Calculated properties

cubic Cu6 Nb1 Se8 Ta1 (space group F4̄3m, No. 216) by hybrid DFT (HSE06) -> electronic part of the relative permittivity (ε_el) 6.09, real part of the refractive index 2.47, optical birefringence 0.000, sub-bandgap reflectance 0.179, electronic polarizability α_e 54.6 Å³ per formula unit
monoclinic O4 Pd1 S1 (space group C2/c, No. 15) by DFT (r2SCAN) -> electronic part of the relative permittivity (ε_el) 3.86, phonon contribution to the static permittivity 1.72, real part of the refractive index 1.96, optical birefringence 0.209, sub-bandgap reflectance 0.106, electronic polarizability α_e 9.93 Å³ per formula unit
trigonal Al2 O7 Rb2 Sb2 (space group P3̄m1, No. 164) by hybrid DFT (HSE06) -> electronic part of the relative permittivity (ε_el) 2.91, real part of the refractive index 1.71, optical birefringence 0.093, sub-bandgap reflectance 0.068, electronic polarizability α_e 21.8 Å³ per formula unit
huntite-type GdFe₃(BO₃)₄ by r2SCAN+U and HSE06 -> electronic part of the relative permittivity (ε_el) 3.87, phonon contribution to the static permittivity 12.1, real part of the refractive index 1.97, optical birefringence 0.081, sub-bandgap reflectance 0.106, electronic polarizability α_e 23.5 Å³ per formula unit
monoclinic Ag2 F2 Ge1 O2 (space group C2/m, No. 12) by hybrid DFT (HSE06) -> electronic part of the relative permittivity (ε_el) 3.81, real part of the refractive index 1.95, optical birefringence 0.092, sub-bandgap reflectance 0.104, electronic polarizability α_e 9.82 Å³ per formula unit
tetragonal B1 O4 Sb1 (space group I4₁/amd, No. 141) by hybrid DFT (HSE06) -> electronic part of the relative permittivity (ε_el) 3.97, real part of the refractive index 1.99, optical birefringence 0.006, sub-bandgap reflectance 0.110, electronic polarizability α_e 6.40 Å³ per formula unit
fibrous red P (space group P1̄, No. 2) by hybrid DFT (HSE06) -> electronic part of the relative permittivity (ε_el) 7.35, real part of the refractive index 2.71, optical birefringence 0.667, sub-bandgap reflectance 0.213, electronic polarizability α_e 3.60 Å³ per formula unit; vs experiment: P (I-43m): refractive index = 2.1442 (at 589 nm, isotropic form); P (black phosphorus, Cmce): size of the birefringence = 0.245 (at 520 nm)
monoclinic La2 N2 Te1 (space group C2/c, No. 15) by hybrid DFT (HSE06) -> electronic part of the relative permittivity (ε_el) 8.75, real part of the refractive index 2.96, optical birefringence 0.136, sub-bandgap reflectance 0.245, electronic polarizability α_e 19.0 Å³ per formula unit
monoclinic Ag1 Cr1 O6 Te1 (space group Cc, No. 9) by r2SCAN and HSE06 -> electronic part of the relative permittivity (ε_el) 6.09, phonon contribution to the static permittivity 8.37, real part of the refractive index 2.47, optical birefringence 0.420, sub-bandgap reflectance 0.179, electronic polarizability α_e 16.2 Å³ per formula unit
monoclinic B1 S2 (space group P2₁/c, No. 14) by hybrid DFT (HSE06) -> electronic part of the relative permittivity (ε_el) 4.10, real part of the refractive index 2.03, optical birefringence 0.661, sub-bandgap reflectance 0.115, electronic polarizability α_e 7.41 Å³ per formula unit
monoclinic Bi2 O12 Pd1 Se4 (space group P2₁/c, No. 14) by hybrid DFT (HSE06) -> electronic part of the relative permittivity (ε_el) 3.93, real part of the refractive index 1.98, optical birefringence 0.125, sub-bandgap reflectance 0.108, electronic polarizability α_e 35.4 Å³ per formula unit
MnHf(AsO4)2 (space group I-4m2) by r2SCAN+U and HSE06 -> electronic part of the relative permittivity (ε_el) 3.59, phonon contribution to the static permittivity 8.03, real part of the refractive index 1.89, optical birefringence 0.133, sub-bandgap reflectance 0.095, electronic polarizability α_e 15.5 Å³ per formula unit
hexagonal Cs1 Ho1 S2 (space group P6₃/mmc, No. 194) by r2SCAN and r2SCAN+rVV10 -> electronic part of the relative permittivity (ε_el) 4.68, phonon contribution to the static permittivity 6.61, real part of the refractive index 2.16, optical birefringence 0.118, sub-bandgap reflectance 0.135, electronic polarizability α_e 14.8 Å³ per formula unit
monoclinic Dy₂(SO₃)₂(SO₄)·2H₂O (space group C2/c, No. 15) by DFT (r2SCAN) -> electronic part of the relative permittivity (ε_el) 2.81, phonon contribution to the static permittivity 4.17, real part of the refractive index 1.68, optical birefringence 0.089, sub-bandgap reflectance 0.064, electronic polarizability α_e 21.9 Å³ per formula unit
scheelite-type UGeO₄ by r2SCAN+U and HSE06 -> electronic part of the relative permittivity (ε_el) 4.39, phonon contribution to the static permittivity 18.9, real part of the refractive index 2.09, optical birefringence 0.062, sub-bandgap reflectance 0.125, electronic polarizability α_e 9.30 Å³ per formula unit
tetragonal Mo2 Nd2 O7 (space group I4₁/a, No. 88) by hybrid DFT (HSE06) -> electronic part of the relative permittivity (ε_el) 6.03, real part of the refractive index 2.45, optical birefringence 0.012, sub-bandgap reflectance 0.177, electronic polarizability α_e 21.8 Å³ per formula unit
ZnMoO4 (space group P-1) by DFT (r2SCAN) -> electronic part of the relative permittivity (ε_el) 3.55, phonon contribution to the static permittivity 4.97, real part of the refractive index 1.88, optical birefringence 0.063, sub-bandgap reflectance 0.094, electronic polarizability α_e 9.45 Å³ per formula unit
orthorhombic Cr5 O12 (space group Pbcn, No. 60) by hybrid DFT (HSE06) -> electronic part of the relative permittivity (ε_el) 4.71, real part of the refractive index 2.17, optical birefringence 0.027, sub-bandgap reflectance 0.136, electronic polarizability α_e 26.7 Å³ per formula unit
TiOBr (space group Pmmn) by hybrid DFT (HSE06) -> electronic part of the relative permittivity (ε_el) 4.10, real part of the refractive index 2.02, optical birefringence 0.162, sub-bandgap reflectance 0.115, electronic polarizability α_e 6.86 Å³ per formula unit
Pb2MnV2O8(OH) (space group P21/m) by r2SCAN+U and HSE06 (remark: has imaginary modes) -> electronic part of the relative permittivity (ε_el) 4.68, real part of the refractive index 2.16, optical birefringence 0.149, sub-bandgap reflectance 0.135, electronic polarizability α_e 25.6 Å³ per formula unit, highest polar LO phonon frequency 3105 cm^-1
CsPrS2 (space group P63/mmc) by hybrid DFT (HSE06) -> electronic part of the relative permittivity (ε_el) 4.50, real part of the refractive index 2.12, optical birefringence 0.144, sub-bandgap reflectance 0.129, electronic polarizability α_e 16.1 Å³ per formula unit
monoclinic Al1 O4 P1 (space group P2₁, No. 4) by DFT (r2SCAN) -> electronic part of the relative permittivity (ε_el) 2.10, phonon contribution to the static permittivity 1.71, real part of the refractive index 1.45, optical birefringence 0.003, sub-bandgap reflectance 0.033, electronic polarizability α_e 5.88 Å³ per formula unit; vs experiment: Al1 O4 P1 (P3221): electronic permittivity = 2.35 (along c, optical value quoted from Weber's handbook); Al1 O4 P1 (berlinite, P3121): refractive index = 1.524 (mean of ordinary and extraordinary indices, wavelength not clearly stated)
tetragonal As2 In1 La1 O8 (space group I4̄, No. 82) by DFT (r2SCAN) -> electronic part of the relative permittivity (ε_el) 4.02, phonon contribution to the static permittivity 13.5, real part of the refractive index 2.01, optical birefringence 0.038, sub-bandgap reflectance 0.112, electronic polarizability α_e 17.4 Å³ per formula unit
CaSn(BO3)2 (space group R-3) by hybrid DFT (HSE06) -> electronic part of the relative permittivity (ε_el) 2.99, real part of the refractive index 1.73, optical birefringence 0.117, sub-bandgap reflectance 0.071, electronic polarizability α_e 10.5 Å³ per formula unit; vs experiment: refractive index = 1.66 (nordenskiöldine, at 589 nm, along c), size of the birefringence = 0.118 (nordenskioldine)